Simulation summary

When V (Im-3m) is measured, the density is 6100 kg/m³ (at STP).
Q: What does GGA-PBEsol give for hexagonal close-packed V?
A: The density is 6.350 g/cm³, the mean distance to the nearest neighbour is 2.577 Å, the lattice constant a is 2.577 Å, the lattice constant c is 4.634 Å and the mean distance from the V site to its 12 nearest neighbours is 2.665 Å.

Task: estimate the GGA-PBEsol result for monoclinic LiFeAs2O7 in C2.
Answer: density 4.176 g/cm³, mean distance to the nearest neighbour 1.755 Å, lattice constant a 6.664 Å, lattice constant b 8.336 Å, lattice constant c 4.790 Å and β of the conventional cell 104.0 °

Task: estimate the GGA-PBEsol result for Cu3PSb in Pmm2.
Answer: density 6.885 g/cm³, mean distance to the nearest neighbour 2.375 Å, lattice constant a 3.122 Å, lattice constant b 3.894 Å, lattice constant c 6.812 Å and mean distance from the Sb site to its 6 nearest neighbours 2.652 Å

In the lab, CoFe (phase not stated) shows a density of 8.3 g/cm³ (Permendur, nominal 50% Co).
Q: What does GGA-PBEsol give for orthorhombic CoFe in Cmmm?
A: The density is 8.746 g/cm³, the mean distance to the nearest neighbour is 2.409 Å, the lattice constant a is 2.777 Å, the lattice constant b is 3.985 Å, the lattice constant c is 3.938 Å and the shortest distance from Co to another atom is 2.409 Å.

Task: estimate the GGA-PBEsol result for CoAg2 in P-3m1 (remark: not the ground state).
Answer: density 10.35 g/cm³, mean distance to the nearest neighbour 2.692 Å, lattice constant a 2.736 Å, lattice constant c 6.800 Å and mean distance from the Ag site to its 12 nearest neighbours 2.768 Å

Experiment gives LiHS (Pmc21) a = 6.149, b = 3.938, c = 7.834 Å (diffraction, on the paper's own axes). Experiment gives LiHS (P42/mmc) a density of 1.38 g/cm³.
Q: What does r²SCAN give for orthorhombic LiHS in Pmc21?
A: The density is 1.422 g/cm³, the mean distance to the nearest neighbour is 1.721 Å, the lattice constant a is 6.087 Å, the lattice constant b is 3.917 Å, the lattice constant c is 7.839 Å and the shortest distance from Li to another atom is 2.479 Å.

Task: estimate the GGA-PBEsol result for trigonal SnSiO4 in P321.
Answer: density 2.965 g/cm³, mean distance to the nearest neighbour 1.751 Å, lattice constant a 5.336 Å, lattice constant c 9.576 Å and mean distance from the Sn site to its 4 nearest neighbours 1.933 Å

Task: estimate the GGA-PBE result for orthorhombic NbZr3N4 in Cmmm.
Answer: density 7.449 g/cm³, mean distance to the nearest neighbour 2.271 Å, lattice constant a 6.430 Å, lattice constant b 9.093 Å, lattice constant c 3.223 Å and mean distance from the Nb site to its 6 nearest neighbours 2.269 Å

Task: estimate the GGA-PBE result for orthorhombic Ti2NiSi3 in C222.
Answer: density 4.746 g/cm³, mean distance to the nearest neighbour 2.516 Å, lattice constant a 4.744 Å, lattice constant b 8.138 Å, lattice constant c 8.653 Å and mean distance from the Ni site to its 10 nearest neighbours 2.646 Å

Q: What does LDA give for cubic Ba2BiTaO6 in Fm-3m?
A: The density is 8.252 g/cm³, the mean distance to the nearest neighbour is 2.202 Å, the lattice constant a is 8.491 Å and the mean distance from the Ba site to its 12 nearest neighbours is 3.006 Å.

Experimentally, Mg2Ni (hexagonal, P6222) has a density of 3.43 g/cm³ (calculated from unit cell).
Task: estimate the LDA result for cubic Mg2Ni in Fm-3m.
Answer: density 3.312 g/cm³, mean distance to the nearest neighbour 2.595 Å, lattice constant a 5.992 Å and shortest distance from Ni to another atom 2.595 Å

Task: estimate the GGA-PBEsol result for rhombohedral MgLi in R-3m.
Answer: density 1.242 g/cm³, mean distance to the nearest neighbour 3.084 Å, lattice constant a 3.084 Å, lattice constant c 15.21 Å and mean distance from the Li site to its 12 nearest neighbours 3.091 Å